Simulation summary

* HfPo (F-43m): WC (remark: doubtful: it includes the strain energy of another functional's geometry) ΔE relative to the NiAs-type structure 871.7 meV atom⁻¹
* Hg5ZnS2Te4 (Cm): PET-OMat-S (machine-learned potential) lowest optical phonon frequency at Γ (imaginary shown as negative) 16.08 cm⁻¹
* Ni₅Ti (C2/m): LDA DOS near EF (about ±0.2 eV) 1.049 states/eV per atom
* TaTiO₄ (P2/c): LDA DOS near EF (about ±0.4 eV) 0.520 states/eV per atom, spin polarization near the Fermi level 41.51 %, largest local spin magnetic moment μ_spin 0.577 Bohr magnetons
* MoV₇ (P4/mmm): HSE DOS near EF (about ±0.2 eV) 1.154 states/eV per atom
* Ca₄SbBr₅ (C2/m), +1.5% uniaxial strain along [010]: r²SCAN computed direct band gap 1.828 eV
* In₂CuCo₃ (P3m1): HSE computed VBM–CBM gap 0.00 eV
* SnPdTeSe₃ (P2₁), +1% uniaxial strain along [010]: HSE computed VBM–CBM gap 0.42 eV
* PbB₂HfO₆ (R3̄): HSE (remark: doubtful) CBM effective mass 0.98 mₑ
* WV₆Si (Pm3̄): GGA-PBEsol DOS near EF (about ±0.2 eV) 0.816 states/eV per atom, G_VRH 86.47 GPa, isotropic Young's modulus in the Voigt–Reuss–Hill (VRH) scheme 228.5 GPa, elastic stiffness coefficient c11 329.7 GPa, elastic stiffness coefficient c12 155.0 GPa, elastic stiffness coefficient c44 85.90 GPa
* PrMo2Si2C (P4/mmm), -0.75% biaxial strain in the (001) plane: r²SCAN power reflection coefficient at 589 nm 52.43 %, real part of the complex refractive index at 589 nm 3.154, extinction coefficient κ (λ = 589 nm) 3.044, real part of the complex refractive index at 193 nm 1.861, extinction coefficient κ (λ = 193 nm) 2.320
* HfInAlMgO₆ (R3): GGA-PBEsol (remark: without LO-TO splitting) top zone-centre optical mode 683 cm⁻¹
* RuY (Pm3̄m): AM05 DOS near EF (about ±0.2 eV) 0.919 states/eV per atom, Fermi-surface average of vF 5.316 10⁵ m/s
* Ru₂PdCu₃Fe₆ (P4/mmm): PET-OMat-S (machine-learned potential) formation energy from the elements 0.14 eV per atom
* cinnabar-type CdTe, +3.6% shear strain between [11-20] and [0001]: GGA-PBEsol (remark: doubtful) extinction coefficient κ (λ = 589 nm) 0.571
* 1T-PdSe₂: HSE DOS near EF (about ±0.2 eV) 0.294 states/eV per atom, Fermi-surface average of vF 4.923 10⁵ m/s
* Co₃Mn (P6̄m2): r2SCAN+SOC net magnetization 1.99 μB/atom; vs measured: Co0.75Mn0.25 (alloy, Fm-3m): saturation moment per atom = 0.5 μB (magnetisation)
* ordered HgSnS₁.₅Te₀.₅ (Cm): r²SCAN lowest photon energy hν with α ≥ 10 μm⁻¹ 1.060 eV, power reflection coefficient at 589 nm 37.74 %, real part of the complex refractive index at 589 nm 3.284, extinction coefficient κ (λ = 589 nm) 1.657, real part of the complex refractive index at 193 nm 1.234, extinction coefficient κ (λ = 193 nm) 1.808
* MoNb₂Ta₂P₅ (P6̄m2), P-6m2 order with 0% unlike pairs: PET-OMAD-S (machine-learned potential) formation energy from the elements -0.99 eV per atom
* Hf₆NO (R3̄): r²SCAN (remark: without LO-TO splitting) top zone-centre optical mode 535 cm⁻¹
* CoAg₂SiTe₄ (I4̄2m): GGA-PBEsol net magnetization 0.23 μB/atom
* Bi2O3 (P-421c): HSE computed direct band gap 2.626 eV, directionally averaged hole effective mass (harmonic mean) 2.498 mₑ; vs measured: band gap = 2.58 eV (β, tetragonal)
* Zr4C3P (R-3m): r²SCAN average volume per atom 14.4 Å³ per atom
* SnPb₃Te₄ (C2/m), +0.5% biaxial strain in the (001) plane: r²SCAN lattice parameter a 15.31 angstrom, unit-cell parameter b 4.615 angstrom, c-axis length 7.928 angstrom, density 7.527 g/cc, mean nearest-neighbour distance 3.227 angstrom, shortest Te–X distance (X in the first shell) 3.207 angstrom
* α-quartz SiO₂ (P3₂21), +1.5% shear strain between [0001] and [11-20]: r²SCAN strain energy per atom 0.567 meV atom⁻¹, shear stress τ 0.895 GPa
* Pd₂ZrMg (Cmmm): GGA-PBEsol formation energy from the elements -0.66 eV per atom
* PdZr₃Hf₃Sb₂ (P6̄2m): r2SCAN+rVV10 formation energy from the elements -0.68 eV per atom
* Al₂₃Ta₄ (P6₃/mmc): MVS computed VBM–CBM gap 0.00 eV
* Al2SbAsS6Se2 (P1): HSE computed VBM–CBM gap 2.67 eV
* Sn₄Pd (Ccce), +1% biaxial strain in the (001) plane: TPSS (remark: doubtful) DOS near EF (about ±0.2 eV) 0.407 states/eV per atom
* ZrSeTe (I2₁2₁2₁), +0.5% uniaxial strain along [010]: M06-2X computed VBM–CBM gap 3.79 eV
* HfMo2O8 (P-3m1): HSE06+D3 computed VBM–CBM gap 4.88 eV